Calculations on AsB<sub>4</sub>N<sub>3</sub> (P-6m2) with MACE-MPA-0+D3(BJ) (machine-learned potential) yield an atomic volume of 12.0 Å³/atom.
With DFT-PBEsol, we obtain for vacancy-ordered double perovskite Cs2TeCl6 (Fm-3m) an atomic volume of 31.6 Å³/atom. Experiment gives it a volume of 31.69 Å³/atom (diffraction).
Calculations on CuSe<sub>3</sub>Ta (Amm2) with DFT (r2SCAN) yield a calculated E<sub>gap</sub> of 0.00 eV.
Calculations on Cd<sub>2</sub>Ga<sub>2</sub>O<sub>5</sub> (P-3m1) with rev-vdW-DF2 yield a lowest optical-branch frequency at the BZ center (negative for an imaginary mode) of 37.27 cm⁻¹.
With r²SCAN+D3(BJ), we obtain for orthorhombic Sb2Se3 (Pnma) (+2% biaxial strain in the (100) plane) a unit-cell parameter a of 11.79 Å, a length of lattice vector b of 4.066 Å, a unit-cell edge length c of 11.76 Å, a mass density of 5.662 g/cm3, an average nearest-neighbor distance ⟨d<sub>NN</sub>⟩ of 2.639 Å and a d<sub>min</sub>(Se–first shell) of 2.595 Å. When Sb2Se3 (orthorhombic, Pnma) is measured, a = 11.741, b = 3.962, c = 11.585 Å (40 K, Pnma setting, powder XRD, on the paper's own axes). When unstrained Sb2Se3 (Pnma) is measured, the density is 5.81 g/cm³ (300 K).
Calculations on Al<sub>2</sub>GaInO<sub>6</sub> (Cm) (-0.5% isotropic strain within the (001) plane) with PET-MAD-S 1.6 (machine-learned potential) yield an atomic volume of 10.3 Å³/atom.
With DFT-PBEsol, we obtain for B<sub>2</sub>In<sub>2</sub>PSb<sub>3</sub> (P3m1) a ΔH<sub>f</sub> of 0.31 eV per atom.
Calculations on Ag4I3Cl (Pm-3m) with PBE+D3 (remark: doubtful: it includes the strain energy of another functional's geometry) yield a ΔH<sub>f</sub> of -0.42 eV per atom.
With DFT-PBE, we obtain for a 2D sheet of Hf<sub>4</sub>S<sub>7</sub>Se an orientationally averaged effective hole mass (harmonic average) of 0.242 m₀.
Calculations on Fe<sub>3</sub>Ru<sub>3</sub>S<sub>8</sub> (R-3m) with MACE-MPA-0 (machine-learned potential) yield an elastic stiffness constant C<sub>44</sub> of 52.91 GPa.
With CHGNet 0.3.0 (machine-learned potential), we obtain for CdMnTe<sub>2</sub> (Cmmm) (biaxially strained by +2% in the (100) plane, cell otherwise fixed) a strain energy per atom of 7.970 meV per atom and an average in-plane stress (tensile positive) of 2.154 GPa.
With DFT (LDA), we obtain for AlAs<sub>2</sub>Li<sub>3</sub>Mo<sub>2</sub>O<sub>14</sub> (P-1) a calculated min. direct gap of 2.735 eV.